Calculated properties

Within HSE06+D3, SiI3At (space group Pmn21) (at 4 GPa) is found to have a theoretical band gap of 2.27 eV.
Within MACE-MPA-0+D3(BJ) (machine-learned potential), CdHgOTe (space group No. 81) (ε_biax = +0.75% in the (001) plane) is found to have an energy relative to the unstrained cell of 0.094 meV/atom and a mean in-plane stress, positive in tension of 0.083 GPa.
Cl (space group Cmce) was studied in r2SCAN meta-GGA (remark: doubtful), where its hole mass (harmonic mean over directions) equals 7.133 m_e.
ordered Sn₀.₇₅Ge₀.₂₅Te (space group No. 13) (uniaxial strain ∥ [001]: -3%) was studied in MACE-MPA-0 (machine-learned potential), where its volume equals 31.0 Å³ per atom.
Within HSE12, NiIn2S4 (space group I-4) is found to have a largest spin moment on one atom of 1.549 μB.
Within DFT (PBEsol), antiperovskite Sr3SnO (space group Pm-3m) is found to have a bulk modulus of 49 GPa.
Ag₂Cl₆Ti (space group No. 148) was studied in rev-vdW-DF2, where its volume equals 22.6 Å³ per atom.
Within HSE06 hybrid DFT, WC-type NNb (space group No. 187) (applied [0001]–[112̄0] shear of +4.5%) is found to have a theoretical band gap of 0.00 eV. In experiments on unstrained NNb (δ, cubic, Fm-3m), the band gap is 0 eV (a metal, no gap).
Co₄Ga₂MgTa (space group No. 123) (uniaxial strain ∥ [110]: +2.25%) was studied in DFT (PBEsol), where its magnetic moment equals 0.08 μB per atom.
Within r2SCAN+rVV10, ZrFe4Al8 (space group I4/mmm) (at 5 GPa) is found to have a density of states within about 0.4 eV of the Fermi level of 0.424 states/eV per atom, a spin polarisation near the Fermi level of -23.93 % and a largest spin moment on one atom of 1.778 μB.
Within HSE06+D3(BJ), C₁₂H₁₄N₄O₆Cd (space group No. 2) is found to have an electron effective mass of 1.64 electron masses.
Within r2SCAN+D3(BJ), ordered GaTe₀.₅Se₀.₅ (space group No. 186) (ε_biax = +0.8% in the (0001) plane) is found to have a strain normal to the (0001) plane of -0.410 %.
Within r2SCAN meta-GGA, BPt₆Sc₂ (space group No. 225) is found to have a volume of 15.2 Å³ per atom.
Within HSE06 hybrid DFT, alpha-cristobalite SiO2 (space group P41212) is found to have a lattice constant a of 5.072 Å, a lattice constant c of 7.092 Å, a density of 2.187 g/cm³, a mean distance to the nearest neighbour of 1.609 Å, a shortest distance from Si to its first shell of neighbours of 1.609 Å and a longest distance from Si to its first shell of neighbours of 1.609 Å. When SiO2 (P41212) is measured, a = 4.973, c = 6.926 Å (diffraction) and the density is 2.3 g/cm³ (cristobalite, listed as specific gravity).
Within DFT (PBEsol), In₃Pd₂PtTi₃ (space group No. 189) is found to have a magnetic moment of 0.13 μB per atom.
Br₃OV (space group No. 39) was studied in r2SCAN meta-GGA, where its theoretical band gap equals 2.28 eV.
Cu₂GaPt₂ (space group No. 166) was studied in r2SCAN+rVV10, where its formation energy equals -0.09 eV per atom.
Ca2La2Pd2CuAg (space group Cm) (at 1.5 GPa) was studied in HSE06 hybrid DFT, where its theoretical band gap equals 0.00 eV.
Hg3STe2 (space group C2) (C2 order with 48% unlike pairs) was studied in HSE06 hybrid DFT, where its theoretical band gap equals 1.83 eV.
Se₄V₅ (space group No. 87) (uniaxial strain ∥ [100]: +4.5%) was studied in vdW-DF3-opt2, where its density of states within about 0.2 eV of the Fermi level equals 0.765 states/eV per atom.
Within DFT (PBEsol), Ag₂CdSSnTe₃ (space group No. 9) is found to have a formation energy of -0.19 eV per atom.
Within GFN1-xTB (tight binding), ordered Zr₀.₅Ti₂.₅S₄ (space group No. 65) (uniaxial strain ∥ [001]: +1.5%) is found to have a volume of 17.3 Å³ per atom.
Within PET-MAD-S 1.6+D3(BJ) (machine-learned potential), ordered InAl₀.₅Ga₀.₅Se₃ (space group No. 160) (uniaxial strain ∥ [112̄0]: +0.75%) is found to have an energy relative to the unstrained cell of 0.334 meV/atom and a uniaxial stress, positive in tension of 0.576 GPa.
Within rev-vdW-DF2, Mo2VReS8 (space group Imm2) (-1.2% biaxial strain in the (010) plane) (remark: doubtful) is found to have an electron effective mass of 0.68 electron masses.
Within DFT-LDA, BCGa₂Nb₄ (space group No. 149) is found to have a theoretical band gap of 0.00 eV.
Within DFT-LDA, Mg₃Se₂Te₄Zn₃ (space group No. 156) is found to have an electron effective mass of 0.13 electron masses.
Within DFT (PBEsol), AlAs₄BIn₂ (space group No. 38) is found to have a formation energy of -0.02 eV per atom.
Within SCAN, AlPt₈ (space group No. 139) is found to have a theoretical band gap of 0.00 eV.
CoFePt₅ (space group No. 160) was studied in EAM (force field), where its volume equals 13.8 Å³ per atom.
Within AM05, Li3PtPd8 (space group R-3m) (remark: doubtful: it includes the strain energy of another functional's geometry) is found to have a formation energy of -0.06 eV per atom.
Within SCAN, OSSc₂Zr₆ (space group No. 225) is found to have a density of states within about 0.2 eV of the Fermi level of 0.539 states/eV per atom.
Within DFT (PBEsol), CrMoV₈ (space group No. 12) is found to have a lowest optical phonon at the zone centre (negative if imaginary) of 140.0 cm⁻¹.